Calculated properties

Calculations on Sr2CaO3 [P-3m1] with r2SCAN meta-GGA yield a maximum phonon wavenumber of 505 cm⁻¹, a maximum ω_LO(Γ) of 505 cm⁻¹, an average phonon frequency of 243 cm⁻¹, an equivalent Debye temperature for the first phonon frequency moment of 466 K, a width of the largest phonon bandgap of 0 cm⁻¹ and a ZPVE of 45.2 meV atom⁻¹. With r2SCAN meta-GGA, we obtain for pyrite-type PdN2 [Pa-3] (remark: may be too low, without LO-TO splitting) a maximum phonon wavenumber of 1508 cm⁻¹. With r2SCAN meta-GGA, we obtain for monoclinic KCa(NH₂)₃ [P2₁/c] a maximum phonon wavenumber of 3481 cm⁻¹, an average phonon frequency of 982 cm⁻¹, an equivalent Debye temperature for the first phonon frequency moment of 1884 K, a width of the largest phonon bandgap of 1813 cm⁻¹, a ZPVE of 182.7 meV atom⁻¹ and an isochoric specific heat capacity (298 K) of 1.29 J/g·K. With r2SCAN+rVV10, we obtain for defect chalcopyrite cadmium selenogallate a maximum phonon wavenumber of 274 cm⁻¹, a maximum ω_LO(Γ) of 274 cm⁻¹, an average phonon frequency of 152 cm⁻¹, an equivalent Debye temperature for the first phonon frequency moment of 292 K, a width of the largest phonon bandgap of 0 cm⁻¹ and a ZPVE of 28.4 meV atom⁻¹. With r2SCAN meta-GGA, we obtain for tetragonal BaRh₂P₂ [I4/mmm] a maximum phonon wavenumber of 376 cm⁻¹, an average phonon frequency of 195 cm⁻¹, an equivalent Debye temperature for the first phonon frequency moment of 374 K, a width of the largest phonon bandgap of 78 cm⁻¹, a ZPVE of 36.2 meV atom⁻¹ and an isochoric specific heat capacity (298 K) of 0.282 J/g·K. As measured, it has a Debye temperature of 268 K (polycrystal, calorimetric, T^3 term of the specific heat). With r2SCAN meta-GGA, we obtain for monoclinic CaAlSiN₃ (calcium aluminum silicon nitride) [P2₁] a maximum phonon wavenumber of 1025 cm⁻¹, a maximum ω_LO(Γ) of 1025 cm⁻¹, an average phonon frequency of 494 cm⁻¹, an equivalent Debye temperature for the first phonon frequency moment of 948 K, a width of the largest phonon bandgap of 45 cm⁻¹ and a ZPVE of 91.9 meV atom⁻¹. Calculations on trigonal SrZnMnF₆ [P312] with r2SCAN+U yield a maximum phonon wavenumber of 456 cm⁻¹, a maximum ω_LO(Γ) of 456 cm⁻¹, an average phonon frequency of 232 cm⁻¹, an equivalent Debye temperature for the first phonon frequency moment of 444 K, a width of the largest phonon bandgap of 0 cm⁻¹ and a ZPVE of 43.1 meV atom⁻¹. Calculations on rhombohedral KTbS₂ [R-3m] with r2SCAN+rVV10 yield a maximum phonon wavenumber of 302 cm⁻¹, a maximum ω_LO(Γ) of 302 cm⁻¹, an average phonon frequency of 172 cm⁻¹, an equivalent Debye temperature for the first phonon frequency moment of 330 K, a width of the largest phonon bandgap of 0 cm⁻¹ and a ZPVE of 32.0 meV atom⁻¹. Calculations on Ca5Pb9MnSi9O33 [P-6] with r2SCAN+U yield a maximum phonon wavenumber of 1074 cm⁻¹, an average phonon frequency of 389 cm⁻¹, an equivalent Debye temperature for the first phonon frequency moment of 747 K, a width of the largest phonon bandgap of 132 cm⁻¹, a ZPVE of 72.4 meV atom⁻¹ and an isochoric specific heat capacity (298 K) of 0.358 J/g·K. With r2SCAN+rVV10, we obtain for chalcopyrite InAlAs2 [I-42d] a maximum phonon wavenumber of 376 cm⁻¹, a maximum ω_LO(Γ) of 376 cm⁻¹, an average phonon frequency of 194 cm⁻¹, an equivalent Debye temperature for the first phonon frequency moment of 372 K, a width of the largest phonon bandgap of 100 cm⁻¹ and a ZPVE of 36.0 meV atom⁻¹. With r2SCAN meta-GGA, we obtain for chalcopyrite-type CuPN₂ a maximum phonon wavenumber of 1113 cm⁻¹, a maximum ω_LO(Γ) of 1113 cm⁻¹, an average phonon frequency of 493 cm⁻¹, an equivalent Debye temperature for the first phonon frequency moment of 947 K, a width of the largest phonon bandgap of 137 cm⁻¹ and a ZPVE of 91.8 meV atom⁻¹. Calculations on CsMnCl3 [R-3m] with r2SCAN+U+rVV10 yield a maximum phonon wavenumber of 299 cm⁻¹, a maximum ω_LO(Γ) of 299 cm⁻¹, an average phonon frequency of 132 cm⁻¹, an equivalent Debye temperature for the first phonon frequency moment of 252 K, a width of the largest phonon bandgap of 0 cm⁻¹ and a ZPVE of 24.5 meV atom⁻¹.